Simulation summary

orthorhombic CsPbIBr<sub>2</sub> [Pmn2<sub>1</sub>] by PET-MAD-S 1.6 (machine-learned potential) → Hill shear modulus 6.26 GPa, polycrystalline Young's modulus (Hill) 16.33 GPa, highest phonon frequency at q = 0 for the cell used in the calculation 138.7 1/cm, E<sub>mix</sub> (ref. CsPbBr<sub>3</sub> and CsPbI<sub>3</sub>, both Pnma) 8.892 meV per atom, ν<sub>VRH</sub> 0.305, polycrystalline P-wave velocity 2.101 km s⁻¹
tetragonal Mg<sub>3</sub>TiNi<sub>4</sub> [P4/mmm], silver-for-nickel substitution (Ag<sub>Ni</sub>) (9-fold site), 1 of 16 replaced by MACE-MPA-0 (machine-learned potential) → substitutional energy 0.84 eV
rhombohedral In<sub>3</sub>Se<sub>4</sub> [R-3m], palladium-for-indium substitution (Pd<sub>In</sub>) (3-fold site), 1 of 12 replaced by DFT-LDA → DOS within ~0.4 eV of E<sub>F</sub> 0.216 states/eV per atom
orthorhombic AuB [Fmmm] by DFT (r2SCAN) → reflectivity at 589 nm 38.20 %, n(589 nm) 1.291, extinction coefficient κ (λ = 589 nm) 1.763, n(193 nm) 1.713, extinction coefficient κ (λ = 193 nm) 1.754
Sb2SeTe2 [P2/m], sheet, 2 layers by DFT-LDA → IP 5.16 eV
triclinic Sc<sub>2</sub>GeTe<sub>4</sub>(001) [P-1], thickness t = 19.2 Å by DFT-LDA (remark: doubtful: it includes the strain energy of another functional's geometry) → surface energy per unit area 0.94 J/m²
rhombohedral Sr<sub>3</sub>Ta<sub>2</sub>O<sub>8</sub> [R-3m] by DFT (r2SCAN) → E<sub>form</sub> -3.24 eV atom⁻¹
tetragonal Co<sub>2</sub>Ni(001) [I4<sub>1</sub>/amd], thickness t = 20.7 Å by PET-OMat-S (machine-learned potential) → surface energy per unit area 2.46 J/m²
hexagonal LaYO<sub>3</sub> [P6/mmm] by r²SCAN0 → computed largest energy gap near the Fermi level 4.168 eV, computed HOMO-LUMO gap 4.168 eV
cubic ScZrCoZn [F-43m] by hybrid DFT (HSE06) → DOS within ~0.4 eV of E<sub>F</sub> 0.440 states/eV per atom
VIrCoAl [F-43m], (110) surface, 8.3 Å film by DFT (PBEsol) → total magnetic moment per atom 0.05 μB/atom
monoclinic VNiGe [P2<sub>1</sub>/m] by DFT-LDA (remark: doubtful: it includes the strain energy of another functional's geometry) → E<sub>form</sub> -0.31 eV atom⁻¹
palmierite-type Sr<sub>3</sub>V<sub>2</sub>O<sub>8</sub> by DFT (r2SCAN) → average volume per atom 14.1 A^3/atom; vs expt.: volume = 14.10 Å³/atom (diffraction)
orthorhombic Co<sub>3</sub>Ni(100) [Pmmn], thickness t = 11.9 Å by SevenNet-0 (machine-learned potential) → surface energy per unit area 1.81 J/m²
orthorhombic TaO<sub>2</sub>F [Imma] by hybrid DFT (HSE06) → computed E<sub>gap</sub> 4.03 eV; vs expt.: TaO2F (perovskite-type with empty A site, Pm-3m): band gap = 4.1 eV (powder, diffuse reflectance)
HgZn3SeTe3 [P3m1], Sb substituting for Te (next to 1 Hg and 3 Zn), 1 in 12 by hybrid DFT (HSE06) → substitutional energy 1.50 eV
tetragonal AgIn<sub>2</sub>SbSe<sub>2</sub> [I-4m2] by DFT (PBEsol) → computed E<sub>gap</sub> 0.00 eV
Ba3Zr2TaO9 [P-3m1], neutral Zr-on-Ba antisite (site 2 of 2), 30-atom cell, from the pure elements by MACE-MPA-0 (machine-learned potential) → formation energy E<sub>f</sub> 3.30 eV
cubic AgIn<sub>3</sub> [Pm-3m], tin-for-indium substitution (Sn<sub>In</sub>) (10-fold site), 1 of 18 replaced by DFT (PBEsol) → substitutional energy 0.01 eV
trigonal La<sub>3</sub>Y<sub>2</sub>LuO<sub>9</sub> [P3m1] by DFT (r2SCAN) → cell length a 6.113 Å, unit-cell parameter c 9.457 Å
hexagonal Ti<sub>3</sub>Al [P6<sub>3</sub>/mmc], palladium-for-aluminum substitution (Pd<sub>Al</sub>), 1 of 6 replaced by vdW-DF-C09 (remark: doubtful: it includes the strain energy of another functional's geometry) → substitutional energy 0.50 eV
monoclinic BaSr<sub>5</sub>S<sub>2</sub>Te<sub>2</sub>Se<sub>2</sub> [Pm] by DFT (PBEsol) → polycrystalline P-wave velocity 4.111 km s⁻¹, isotropic aggregate V<sub>S</sub> 2.385 km s⁻¹, Debye temperature from elastic constants 248.8 K
tetragonal Hf<sub>3</sub>Nb<sub>2</sub>C<sub>3</sub>N<sub>2</sub> [I4/mmm] by MACE-MPA-0 (machine-learned potential) → E<sub>form</sub> -1.19 eV atom⁻¹
monoclinic Mo<sub>2</sub>Se<sub>3</sub>Te [P2/m], freestanding sheet, 3 ML by EV93 (remark: doubtful) → IP 4.73 eV